DFT results

With r2SCAN, we obtain for Ag6 Ba5 (No. 65) a density of 5.78 g/cm³, an energy above competing phases of 10 meV/atom, a cohesive energy of 2.75 eV/atom and a states at Fermi level of 0.61 per eV per atom. With r2SCAN, we obtain for the (010) surface of ordered Ga$_{0.25}$Al$_{0.75}$N (No. 6) a surface energy of 2.37 J/m². Calculations on Be2 N3 P1 (No. 36) with r2SCAN yield an energy of formation of -1.17 eV per atom. Calculations on CaAlO(BO3) (Ccc2) with r2SCAN yield an electronic permittivity by r2SCAN of 2.54. With r2SCAN+rVV10, we obtain for Ca3AuN (Pm-3m) a volume of 21.9 Å³ per atom. When it is measured, the volume is 22.42 Å³/atom (diffraction). With r2SCAN+D4, we obtain for tetradymite-type Bi$_{2}$Te$_{2}$Se (No. 166) a bulk modulus of 27 GPa. As measured, Bi2Te2Se (alloy, R-3m) has a bulk modulus of 38.3 GPa (synchrotron powder diffraction). Calculations on Ca1 Pd6 Ta1 (No. 123) with r2SCAN yield a volume of 16.1 Å³ per atom. With HSE06, of the electrons alone, at long wavelengths, we obtain for calcite-type InBO$_{3}$ a birefringence of 0.098 and a refractive index of 1.816. Measurements on it find a refractive index of 1.7717 (at 643.8 nm, along c, minimum-deviation prism). Calculations on spinel Zn$_{2}$SnO$_{4}$ (ion: H, by: interstitial, directions: 1) with a learned potential (on structures that it relaxed and DFT didn't) yield a migration barrier for interstitial H along the easiest path, by a learned potential of 0.235 eV. Calculations on N1 Sb1 (No. 198) with r2SCAN+rVV10 yield a calculated least direct gap of 2.48 eV. Calculations on H1 In1 O2 (No. 31) (gap: HSE06, wavelength: 589, thickness: 500) with r2SCAN with independent particles and HSE06's gap, at long wavelengths yield a long-wave refractive index by independent particles of 1.88 and a long-wave birefringence by independent particles of 0.016. With r2SCAN, we obtain for Ge5 Ta2 Ti4 (No. 72) a shear modulus of 94 GPa and a Young's modulus of 235 GPa.